DFT results

tetragonal MoSi2
functional: r2SCANh
isotropic shear modulus: 206 GPa
isotropic Young's modulus: 475 GPa
isotropic Poisson's ratio: 0.154
elastic constant C11: 441 GPa
elastic constant C12: 118 GPa
elastic constant C13: 96.0 GPa
experiment: shear modulus 166.5 GPa (tetragonal, about 96% dense, 6.041 g/cc), Young's modulus 440 GPa (at room temperature), Poisson's ratio 0.165 (tetragonal), C11 417 GPa, C12 104.2 GPa, C13 83.8 GPa

orthorhombic Rb4GeP4Se12 in Pca21
functional: rev-vdW-DF2
formation energy: -0.53 eV per atom

orthorhombic ZnHoCsTe3 in Cmcm
functional: r2SCAN+D4
formation energy: -1.30 eV per atom

monoclinic YbKSiS4 in P21
functional: B3LYP
calculated band gap: 1.77 eV
experiment: YbKSiS4 (monoclinic): band gap 2.34 eV (single crystal)

orthorhombic InGdBa2Se5 in Cmc21
functional: vdW-DF-cx
calculated least direct gap: 1.00 eV
experiment: band gap 2.24 eV (diffuse reflectance)

C15 Co2Ta in Fd-3m
functional: r2SCAN0
formation energy: -0.08 eV per atom

rock-salt CaSe in Fm-3m
functional: revPBE+D3
lattice constant a: 5.848 Å
experiment: a = 5.912 Å (NaCl type)

CaCu5-type Ni5La in P6/mmm
functional: RPBE
isotropic shear modulus: 54.8 GPa
isotropic Young's modulus: 143 GPa
isotropic Poisson's ratio: 0.306
elastic constant C11: 185 GPa
elastic constant C12: 95.9 GPa
elastic constant C13: 77.1 GPa
experiment: shear modulus 62.34 GPa (polycrystal, 0 K, resonant ultrasound), Young's modulus 162.8 GPa (0 K, resonant ultrasound), Poisson's ratio 0.31 (ultrasound), C11 190 GPa (hexagonal), C12 96.9 GPa (hexagonal), C13 84.8 GPa (hexagonal)